[GGA-PBE] InAlBAs₃ (P3m1, No. 156), Hg on the In site, substituted fraction x = 1/4: electronic density of states near the Fermi level (within about 0.4 eV) = 0.109 states/eV per atom
[GGA-PBE] HfTa₂C₃ (C2/m, No. 12), Zr on the Ta site, substituted fraction x = 1/10: electronic density of states near the Fermi level (within about 0.4 eV) = 0.273 states/eV per atom
[r²SCAN] InTe (I4/mmm, No. 139), P on the Te site, +1% equibiaxial strain parallel to (001), P doping level 25%: electronic density of states near the Fermi level (within about 0.4 eV) = 0.348 states/eV per atom
[r²SCAN] Zr₃C₂ (R3̄c, No. 167), (0001) facet, thickness t = 8.0 Å: electronic density of states near the Fermi level (within about 0.4 eV) = 0.844 states/eV per atom
[r²SCAN] OsO₃ (Pm3̄m, No. 221), Cl on the O site, substituted fraction x = 1/24 (remark: doubtful): electronic density of states near the Fermi level (within about 0.4 eV) = 0.408 states/eV per atom
[GFN1-xTB (tight binding)] Si₃C (Imm2, No. 44), B on the Si site (site 1 of 3), doped with 8.33% boron: electronic density of states near the Fermi level (within about 0.4 eV) = 0.134 states/eV per atom
[LDA] MgSc7 (P-6m2), neutral Sc vacancy (site 2 of 3), 24-atom cell: electronic density of states near the Fermi level (within about 0.4 eV) = 1.631 states/eV per atom
[TPSS] fcc Y (Fm-3m): electronic density of states near the Fermi level (within about 0.4 eV) = 1.627 states/eV per atom
[GGA-PBEsol] Hf₂Zr₂NbN₅ (R3m, No. 160), P on the N site (next to 3 Hf and 3 Nb), substituted fraction x = 1/20: electronic density of states near the Fermi level (within about 0.4 eV) = 0.316 states/eV per atom
[LDA] Nb₆AlGa (Pm3̄, No. 200): electronic density of states near the Fermi level (within about 0.4 eV) = 1.265 states/eV per atom
[GGA-PBE] Fe₂Co₂₁B₆ (Fm3̄m, No. 225), neutral B vacancy, simulation box of 29 atoms: electronic density of states near the Fermi level (within about 0.4 eV) = 1.103 states/eV per atom, degree of spin polarisation around EF = -58.56 %, total spin magnetic moment of the cell = 32.28 Bohr magnetons, largest atomic spin magnetic moment = 2.858 Bohr magnetons
[SCAN] rock-salt TiN (Fm-3m): electronic density of states near the Fermi level (within about 0.4 eV) = 0.385 states/eV per atom
[r2SCAN+SOC] Nb2CAl MAX phase (P63/mmc): electronic density of states near the Fermi level (within about 0.4 eV) = 0.338 states/eV per atom
[revTPSS] Ta4NbVC4 (C2/m), Zr substituting for Ta (site 1 of 2), 25% Zr: electronic density of states near the Fermi level (within about 0.4 eV) = 0.306 states/eV per atom
[r2SCAN+SOC] Ta3TiC4 (Pm-3m), Cl substituting for C (next to 6 Ta), 1 in 16: electronic density of states near the Fermi level (within about 0.4 eV) = 0.289 states/eV per atom
[PBE+D3] L12 Cu₃Au (Pm3̄m, No. 221): electronic density of states near the Fermi level (within about 0.4 eV) = 0.265 states/eV per atom
[vdW-DF-cx] TiMo₂SiC₄ (P3m1, No. 156): electronic density of states near the Fermi level (within about 0.4 eV) = 0.497 states/eV per atom
[GGA-PBE] AgInS₂ (P3m1, No. 156), Ti on the In site, substituted fraction x = 1/9: electronic density of states near the Fermi level (within about 0.4 eV) = 0.245 states/eV per atom, degree of spin polarisation around EF = 11.98 %, total spin magnetic moment of the cell = 0.456 Bohr magnetons, largest atomic spin magnetic moment = 0.298 Bohr magnetons
[PBEsol+U] NaCl-type ErP (remark: doubtful): electronic density of states near the Fermi level (within about 0.4 eV) = 1.965 states/eV per atom, degree of spin polarisation around EF = -89.44 %
[GGA-PBEsol] Fe₃Ge₂ (P6̄m2, No. 187), Al on the Fe site (next to 6 Fe and 5 Ge), doped with 11.1% aluminum: electronic density of states near the Fermi level (within about 0.4 eV) = 0.812 states/eV per atom, degree of spin polarisation around EF = -35.92 %, total spin magnetic moment of the cell = 11.99 Bohr magnetons, largest atomic spin magnetic moment = 1.786 Bohr magnetons
[GGA-PBE] Pt5NiGe3Si (Amm2), As substituting for Ge (7-fold site), 1 in 9: electronic density of states near the Fermi level (within about 0.4 eV) = 0.407 states/eV per atom
[AM05] SnSi₃ (R3̄m, No. 166), neutral Sn interstitial, simulation box of 32 atoms: electronic density of states near the Fermi level (within about 0.4 eV) = 0.167 states/eV per atom
[GGA-PBEsol] Si₂CGe (P3m1, No. 156), As on the C site (site 2 of 2), substituted fraction x = 1/8: electronic density of states near the Fermi level (within about 0.4 eV) = 0.149 states/eV per atom
[GGA-PBE] BaMnGe (P4/nmm, No. 129): electronic density of states near the Fermi level (within about 0.4 eV) = 0.865 states/eV per atom, degree of spin polarisation around EF = -28.96 %, largest atomic spin magnetic moment = 2.431 Bohr magnetons [experiment: ordered moment = 3.7 μB (for Mn, by neutron diffraction)]